Task: estimate the DFT (PBEsol) result for Mo1 Pt2 Ti1 (Cmcm, No. 63).
Answer: average volume per atom 14.9 Å³ per atom

Q: What does r2SCAN meta-GGA give for ordered Rb₀.₅Li₀.₅C (P4/nmm, No. 129)?
A: The average volume per atom is 18.5 Å³ per atom.

Task: estimate the r2SCAN meta-GGA result for Cu5 O4 Ru1 (P2₁/m, No. 11).
Answer: average volume per atom 11.7 Å³ per atom

Q: What does r2SCAN meta-GGA give for Ni4 Pd13 Sn3 (P4/mmm, No. 123)?
A: The average volume per atom is 14.8 Å³ per atom.

Q: What does r2SCAN meta-GGA give for Ga1 O5 Ti1 Y1 (Pbam, No. 55)?
A: The average volume per atom is 11.3 Å³ per atom.

Q: What does r2SCAN+rVV10 give for Cr2 Pd1 Se4 (P1̄, No. 2)?
A: The average volume per atom is 19.7 Å³ per atom.

Q: What does r2SCAN+rVV10 give for Cu1 P1 Sn1 (Pnma, No. 62)?
A: The average volume per atom is 19.1 Å³ per atom.

Q: What does r2SCAN meta-GGA give for La3 Pt1 Rh2 (P2₁/m, No. 11) (no spin)?
A: The average volume per atom is 25.0 Å³ per atom.

When Mn2O3 (Ia-3) is measured, the volume is 10.44 Å³/atom (diffraction).
Q: What does r2SCAN+U give for manganese(III) oxide (Mn₂O₃) (C2/c, No. 15)?
A: The average volume per atom is 10.4 Å³ per atom.

Q: What does r2SCAN meta-GGA give for Nb6Fe7Al16 (Fm-3m)?
A: The average volume per atom is 14.4 Å³ per atom.

Q: What does r2SCAN meta-GGA give for ScFeRh2Al2 (P4/mmm)?
A: The average volume per atom is 14.1 Å³ per atom.

Task: estimate the r2SCAN+rVV10 result for O5 Pd3 Sn1 (P2/m, No. 10).
Answer: average volume per atom 12.3 Å³ per atom

Experimentally, Lu2O3 (I213) has a volume of 14.02 Å³/atom (diffraction).
Task: estimate the r2SCAN+rVV10 result for lutetium oxide (Lu₂O₃) (P4₂/nmc, No. 137).
Answer: average volume per atom 14.2 Å³ per atom

Experimentally, MgGeO3 (C2/c) has a volume of 10.88 Å³/atom (293 K, diffraction).
Task: estimate the r2SCAN meta-GGA result for MgGeO3 (R-3c).
Answer: average volume per atom 10.9 Å³ per atom

Task: estimate the r2SCAN meta-GGA result for Fe2NiCu (P4/mmm).
Answer: average volume per atom 11.4 Å³ per atom

In the lab, S4O12 (Pna21) shows a volume of 14.34 Å³/atom (diffraction).
Task: estimate the r2SCAN+D4 result for S4O12 (P-421c).
Answer: average volume per atom 13.3 Å³ per atom